Simulation summary

Calculations on orthorhombic In$_{4}$NiCoCa$_{2}$ (space group Amm2, #38) (with the lattice vectors of Ca$_{2}$NiAuIn$_{4}$) with DFT-PBEsol yield a near-Fermi-level density of states (DOS, window half-width ≈ 0.2 eV) of 0.672 states/eV per atom, a degree of spin polarisation around E$_{F}$ of -15.35 % and a max. atomic spin moment m$_{s}$ of 0.409 μ_B. With DFT (r2SCAN), we obtain for orthorhombic Sc$_{3}$GeSe$_{2}$ (space group Immm, #71) (-1.5% uniaxial deformation along [100]) a longest Se–neighbour distance in the first coordination sphere of 2.794 angstrom and a mean lateral strain ε$_{lat}$ of 0.370 %. Calculations on orthorhombic HfSc$_{2}$P$_{2}$ (space group Immm, #71) with DFT-PBEsol yield a near-Fermi-level density of states (DOS, window half-width ≈ 0.2 eV) of 0.593 states/eV per atom, a polycrystalline shear modulus in the Voigt-Reuss-Hill approximation of 42.85 GPa, a Hill-averaged Young's modulus of 110.5 GPa, a polycrystalline Poisson's ratio ν (Hill average) of 0.290, a polycrystalline longitudinal elastic wave velocity v$_{l}$ of 5.128 km s⁻¹ and a speed of sound (shear waves, polycrystal) of 2.790 km s⁻¹. Calculations on monoclinic La$_{3}$Cs$_{3}$TeS$_{5}$ (space group Cm, #8) with DFT (LDA) (remark: doubtful) yield a direction-averaged hole mass m$_{h}$ (harmonic mean) of 1.377 m0. Calculations on ZrGa2-type Al$_{2}$Ti (ε$_{biax}$ = -3% in the (100) plane) with MS-B86bl yield a V/N of 15.3 Å³ per atom. Measurements on unstrained Al2Ti (Cmmm) find a volume of 16.09 Å³/atom (diffraction). With r2SCAN+D3(BJ), we obtain for orthorhombic TiS$_{3}$ (space group Cmcm, #63) (remark: without LO-TO splitting) a top zone-centre optical mode of 571 1/cm. Experimentally, TiS3 (P21/m) has a highest zone-centre phonon of 562 cm⁻¹ (298 K, Ag mode, Raman). Calculations on rhombohedral Li$_{2}$NaPBr$_{6}$ (space group R-3, #148) with DFT-PBEsol yield a min. optical phonon freq. at Γ (imag. as negative) of 65.83 1/cm, an average high-frequency dielectric constant of 4.207, a n$_{avg}$ (long-wavelength limit, mean over directions) of 2.051 and a birefringence n$_{∥}$ − n$_{⊥}$ relative to the optic axis of -0.259. Calculations on Ca2RhNi2 (space group Immm) with PET-OMat-S (machine-learned potential) yield a min. optical phonon freq. at Γ (imag. as negative) of 117.7 1/cm. With hybrid DFT (HSE06), we obtain for monoclinic Ta$_{2}$YLaO$_{8}$ (space group P2, #3) (ε$_{biax}$ = -1.2% in the (001) plane) a theoretical band gap of 5.59 eV. With DFT (r2SCAN), we obtain for monoclinic Li$_{2}$CsCl$_{2}$I (space group P2$_{1}$/m, #11) a ⟨d$_{NN}$⟩ (Li site, 7-fold coordination) of 2.815 angstrom. Calculations on SrBe2P2 (space group P-3m1) with DFT-PBEsol yield a stiffness matrix element C13 of 38.13 GPa, a stiffness matrix element C33 of 181.3 GPa, a stiffness matrix element C44 of 44.83 GPa, a polycrystalline Poisson's ratio ν (Hill average) of 0.223, a polycrystalline longitudinal elastic wave velocity v$_{l}$ of 6.825 km s⁻¹ and a speed of sound (shear waves, polycrystal) of 4.074 km s⁻¹. With SevenNet-l3i5 (machine-learned potential), we obtain for Li4HfPtO6 (space group C2) a speed of sound (shear waves, polycrystal) of 2.371 km s⁻¹ and an elastic-constant Debye temperature T$_{D}$ of 366.8 K. Calculations on 1T-HfS2 (space group P-3m1) (at 2 GPa) with PET-OMat-S+D3(BJ) (machine-learned potential) yield a lattice thermal conductivity (κ$_{xx}$ + κ$_{yy}$ + κ$_{zz}$)/3 at room temperature of 12.83 W/(m·K), a 300 K lattice thermal conductivity (LTC) transverse to the c axis of 16.68 W/(m·K), a κ$_{L}$ along the c axis at room temperature of 5.137 W/(m·K) and an orientation-averaged phonon thermal conductivity at room temperature for isotopically pure material of 12.96 W/(m·K). With PET-MAD-S 1.6 (machine-learned potential), we obtain for orthorhombic B$_{4}$P$_{2}$AsSb (space group Pmm2, #25) a polycrystalline shear modulus in the Voigt-Reuss-Hill approximation of 123.3 GPa, a Hill-averaged Young's modulus of 287.0 GPa, a polycrystalline Poisson's ratio ν (Hill average) of 0.164, a Vickers hardness (empirical model) of 18.62 GPa, a polycrystalline longitudinal elastic wave velocity v$_{l}$ of 8.154 km s⁻¹ and a speed of sound (shear waves, polycrystal) of 5.171 km s⁻¹. With DFT-PBEsol, we obtain for rhombohedral Sn$_{4}$CuPd$_{2}$ (space group R-3m, #166) (shear strain of +5.4% between the [0001] and [1-100] directions) a min. optical phonon freq. at Γ (imag. as negative) of 49.94 1/cm. Calculations on tetragonal SnMoW (space group I4/mmm, #139) (+1% biaxial (001) strain at constant perpendicular cell length) with revTPSS yield a near-Fermi-level density of states (DOS, window half-width ≈ 0.2 eV) of 0.360 states/eV per atom. Calculations on Bi2O2Te (space group I4/mmm) with DFT-PBEsol yield a min. optical phonon freq. at Γ (imag. as negative) of 53.68 1/cm. With DFT (r2SCAN), we obtain for tetragonal InAuSc$_{2}$ (space group P4/mmm, #123) (at 1 gigapascals) an a of 3.356 angstrom, a length of lattice vector c of 7.345 angstrom, a D$_{calc}$ of 8.065 g/cm^3, a mean nearest-neighbor separation of 2.959 angstrom, a shortest bond length from Sc to its first coordination sphere of 2.916 angstrom and a longest Sc–neighbour distance in the first coordination sphere of 3.389 angstrom. Calculations on monoclinic ordered Ba$_{0.5}$Ca$_{0.5}$AgAs$_{0.5}$P$_{0.5}$ (space group C2/m, #12) with DFT-PBEsol yield a V/N of 23.2 Å³ per atom. With DFT (LDA), we obtain for HgZn3Se2Te2 (space group P3m1) a formation energy from the elements of -0.40 eV atom⁻¹. With hybrid DFT (HSE06), we obtain for tetragonal AlGa$_{3}$La (space group I4mm, #107) a formation energy from the elements of -0.52 eV atom⁻¹. Calculations on Ca3La2 (space group R-3m) with PET-OMat-S (machine-learned potential) yield a polycrystalline shear modulus in the Voigt-Reuss-Hill approximation of 9.13 GPa, a Hill-averaged Young's modulus of 23.80 GPa, a stiffness matrix element C11 of 38.44 GPa, a stiffness matrix element C12 of 14.46 GPa, a stiffness matrix element C13 of 8.48 GPa and a stiffness matrix element C33 of 41.76 GPa. With rVV10, we obtain for monoclinic PtMo$_{2}$S$_{6}$ (space group C2/m, #12) (with the lattice vectors of Sn$_{2}$PtS$_{6}$) (remark: without LO-TO splitting) a top zone-centre optical mode of 364 1/cm. Calculations on cubic BaSiO$_{3}$ (space group Pm-3m, #221) (with the lattice vectors of SrSiO$_{3}$) with B3PW91 yield a min. optical phonon freq. at Γ (imag. as negative) of 303.2 1/cm.